DFT results

compound; space group; case; functional; remark; result; expt.
tetragonal Cu2CdGeTe4; I-42m; Se replacing Cd, 1 in 4; B1WC; -; "calculated largest energy gap near the Fermi level 0.864 eV; calculated energy of the lowest unoccupied state relative to the highest occupied state 0.864 eV"; -
SiS; -; 2D sheet; DFT-HSE06; -; "calculated largest energy gap near the Fermi level 1.012 eV; calculated energy of the lowest unoccupied state relative to the highest occupied state 1.012 eV"; -
tetragonal NaZnAsO4; I-4; Hg replacing Zn, 1 in 5; DFT-HSE06; -; "calculated largest energy gap near the Fermi level 4.258 eV; calculated energy of the lowest unoccupied state relative to the highest occupied state 4.258 eV"; -
trigonal HfSnSe4; P-3m1; -; HSEsol; -; "calculated largest energy gap near the Fermi level 1.057 eV; calculated energy of the lowest unoccupied state relative to the highest occupied state 1.057 eV"; -
rhombohedral In6Ga12As17Te; R3m; -; DFT-HSE06; -; "calculated largest energy gap near the Fermi level 0.617 eV; calculated energy of the lowest unoccupied state relative to the highest occupied state 0.000 eV"; -
monoclinic Hf2Se3Te; Pm; neutral antisite Se on the Te sublattice, 24-atom cell; HISS+SOC; -; "calculated largest energy gap near the Fermi level 0.812 eV; calculated energy of the lowest unoccupied state relative to the highest occupied state 0.812 eV"; -
monoclinic KNbO3; Pm; La replacing K, 1 in 6; DFT-HSE06; -; "calculated largest energy gap near the Fermi level 3.089 eV; calculated energy of the lowest unoccupied state relative to the highest occupied state 0.000 eV"; -
TeO2; C2/c; -; TASK; -; "calculated largest energy gap near the Fermi level 3.757 eV; calculated energy of the lowest unoccupied state relative to the highest occupied state 3.757 eV"; TeO2 (amorphous): optical gap 3.79 eV (UV optical absorption)
Mg2ZrTiO6; P4mm; Ta substituting for Ti, 1 in 4; DFT-HSE06; doubtful: the run may have ended in a false, metastable or unconverged electronic or spin state; "calculated largest energy gap near the Fermi level 4.283 eV; total spin moment ms of the cell 0.500 μ_B; max. atomic spin moment ms 0.313 μ_B"; -
triclinic Sr4Hf3ZrO12; P-1; As replacing O (site 6 of 6), 1 in 24; DFT-HSE06; -; "calculated largest energy gap near the Fermi level 2.124 eV; calculated energy of the lowest unoccupied state relative to the highest occupied state 1.454 eV; total spin moment ms of the cell 1 μ_B; max. atomic spin moment ms 0.446 μ_B"; -
trigonal PbZnS2; P3m1; P replacing S (site 4 of 4), 1 in 16; PBEsol+D3; -; "calculated largest energy gap near the Fermi level 0.330 eV; calculated energy of the lowest unoccupied state relative to the highest occupied state 0.000 eV"; -
tetragonal AgIn5S4Se4; P-42m; Al replacing In (next to 2 S and 2 Se), 1 in 10; B1WC; -; "calculated largest energy gap near the Fermi level 1.198 eV; calculated energy of the lowest unoccupied state relative to the highest occupied state 1.198 eV"; -
PbFe2HfO6; Amm2; neutral O vacancy (next to 2 Fe and 1 Hf), 30-atom cell; DFT-HSE06; not the ground state; "calculated largest energy gap near the Fermi level 2.143 eV; calculated energy of the lowest unoccupied state relative to the highest occupied state 2.143 eV; total spin moment ms of the cell 28 μ_B; max. atomic spin moment ms 3.965 μ_B"; -
monoclinic NiBiF5; C2/c; -; PBEsol+U; not the ground state; "calculated largest energy gap near the Fermi level 3.409 eV; calculated energy of the lowest unoccupied state relative to the highest occupied state 3.409 eV"; -
half-Heusler TiPtGe; F-43m; -; HISS; -; "calculated largest energy gap near the Fermi level 1.677 eV; calculated energy of the lowest unoccupied state relative to the highest occupied state 1.677 eV"; -
trigonal Ba2CdZnO2S2; P3m1; -; DFT-HSE06; -; "calculated largest energy gap near the Fermi level 3.197 eV; calculated energy of the lowest unoccupied state relative to the highest occupied state 3.197 eV"; -
YScN2; C2; S substituting for N (site 1 of 3), 1 in 24; DFT-HSE06; -; "calculated largest energy gap near the Fermi level 1.012 eV; calculated energy of the lowest unoccupied state relative to the highest occupied state 0.000 eV"; -
hexagonal MgLa3AlS7; P63; Sb replacing S (site 3 of 3), 1 in 14; DFT-PBEsol; -; "calculated largest energy gap near the Fermi level 0.712 eV; calculated energy of the lowest unoccupied state relative to the highest occupied state 0.000 eV"; -
tetragonal LiLa2AuO2Te2; P-4m2; F replacing O (site 2 of 2), 1 in 8; r2SCAN+D3(BJ); -; "calculated largest energy gap near the Fermi level 1.528 eV; calculated energy of the lowest unoccupied state relative to the highest occupied state 0.000 eV"; -
Zr2TiGeO8; I-4; neutral O interstitial, 24-atom cell; r2SCAN+D3(BJ); -; "calculated largest energy gap near the Fermi level 3.495 eV; calculated energy of the lowest unoccupied state relative to the highest occupied state 3.495 eV"; -
VPt2SSe5; -; neutral Se vacancy (site 5 of 5) in a sheet, 27-atom cell; DFT-PBEsol; doubtful: the moment doesn't fit the electron count, so bands are partly filled on this k-mesh; "calculated largest energy gap near the Fermi level 0.218 eV; calculated energy of the lowest unoccupied state relative to the highest occupied state 0.000 eV"; -
monoclinic In4S3Se3; C2; -; DFT-HSE06; -; "calculated largest energy gap near the Fermi level 0.628 eV; calculated energy of the lowest unoccupied state relative to the highest occupied state 0.628 eV"; -
delafossite AgInO2; -; Sb replacing In, 7.69% Sb; DD-PBE0; -; calculated largest energy gap near the Fermi level 0.873 eV; undoped AgInO2 (α, delafossite, R-3m): band gap 1.92 eV
tetragonal PbO; I4/m; neutral interstitial Pb, 24-atom cell; DFT-r2SCAN; -; "calculated largest energy gap near the Fermi level 1.441 eV; calculated energy of the lowest unoccupied state relative to the highest occupied state 0.000 eV"; undoped PbO (P4/nmm): band gap 1.94 eV (300 K, optical absorption)